formula, symmetry, case, method, remark, volume [Å³/atom], measured
ordered Hg₀.₅Zn₀.₅Se, "P6₃mc, No. 186", "P3m1 configuration, 50% heteroatomic pairs", PET-OMAD-S+D3(BJ) (machine-learned potential), -, 24.6, -
C1 Nb1 Si1 V1, "R3m, No. 160", -, DFT (PBEsol), -, 12.7, -
Pb1 S1 Sn1 Te1, "R3m, No. 160", -, rev-vdW-DF2, -, 37.7, -
AlN, F-43m, +2% biaxial strain in the (111) plane, PW91, -, 11.0, unstrained AlN (P63mc): volume 10.43 Å³/atom (diffraction)
Al1 In2 P3, "P3m1, No. 156", -, DFT (PBE), -, 24.5, -
ordered Si₀.₁₂₅Ge₀.₈₇₅, "Pmm2, No. 25", -, SevenNet-l3i5 (machine-learned potential), -, 23.3, -
ordered Ga₀.₈Al₀.₂P₀.₄As₀.₆, "I4̄m2, No. 119", -, DFT (r2SCAN), -, 21.7, -
MgCdW2O6, R3, -, DFT (PBE), -, 11.7, -
KRbMn2F6, Fm-3m, -, CHGNet 0.3.0+D3(BJ) (machine-learned potential), -, 15.4, -
AgCoO2, R-3m, -, DFT (PBEsol), -, 10.4, -
Co1 Ni1 Si2 Ta1, "I4̄m2, No. 119", -, PET-OMat-S (machine-learned potential), -, 12.8, -
Ba1 O2, "Cmmm, No. 65", -, MACE-MPA-0 (machine-learned potential), doubtful: it relaxed to a cell whose proportions differ from the given one's by over 8%, 19.3, Ba1 O2 (I4/mmm): volume 16.33 Å³/atom (diffraction)
Cd1 Ge2 O7 Sn1, "C2, No. 5", uniaxially strained by -1% along [100], MACE-MPA-0 (machine-learned potential), -, 13.4, -
Eu1 Ge2, "P6/mmm, No. 191", -, DFT (LDA), -, 21.3, -
ordered AlTe₀.₃₇₅Se₀.₃₇₅S₀.₂₅, "P3m1, No. 156", -, PBE+D3(BJ), -, 25.8, -
P1 Ta1, "P6₃/mmc, No. 194", -, MACE-MPA-0 (machine-learned potential), -, 15.3, -